{"formula": "CaAl2O4", "sg": "P21/c", "measured": "volume = 12.76 Å³/atom (diffraction)", "xc": "SCAN", "volume per atom [Å3/atom]": 12.4}
{"formula": "α-zirconium", "sg": "P63/mmc, no. 194", "case": "treated as non-magnetic", "measured": "Zr (P63/mmc): volume = 23.28 Å³/atom (diffraction)", "xc": "r2SCAN", "volume per atom [Å3/atom]": 23.5}
{"formula": "Eu5Zr3S12", "sg": "P-62m", "xc": "r2SCAN", "volume per atom [Å3/atom]": 23.3}
{"formula": "Ba24Sc23SbO60", "sg": "Pm", "xc": "r2SCAN", "volume per atom [Å3/atom]": 15.7}
{"formula": "hexagonal cadmium monosulfide", "sg": "P63mc, no. 186", "measured": "CdS (F-43m): volume = 24.81 Å³/atom (diffraction)", "xc": "r2SCAN", "volume per atom [Å3/atom]": 25.4}
{"formula": "orthorhombic AlInN2", "sg": "Pna21, no. 33", "xc": "HSE06", "volume per atom [Å3/atom]": 12.6}
{"formula": "trigonal Hg5TeS4", "sg": "P3m1, no. 156", "xc": "r2SCAN+rVV10", "volume per atom [Å3/atom]": 27.3}
{"formula": "CaHgPb", "sg": "P63/mmc", "measured": "volume = 25.62 Å³/atom (diffraction)", "xc": "r2SCAN+rVV10", "volume per atom [Å3/atom]": 27.5}
{"formula": "tetragonal Re2NaO6", "sg": "P4/mmm, no. 123", "xc": "r2SCAN", "volume per atom [Å3/atom]": 12.1}
{"formula": "hexagonal AlLa3CaS7", "sg": "P63, no. 173", "xc": "HSE06", "volume per atom [Å3/atom]": 24.0}
{"formula": "monoclinic SbTeSe4", "sg": "P2/m, no. 10", "xc": "r2SCAN+rVV10", "volume per atom [Å3/atom]": 27.1}
{"formula": "cubic Hg3MgSe4", "sg": "P-43m, no. 215", "xc": "r2SCANh", "volume per atom [Å3/atom]": 28.5}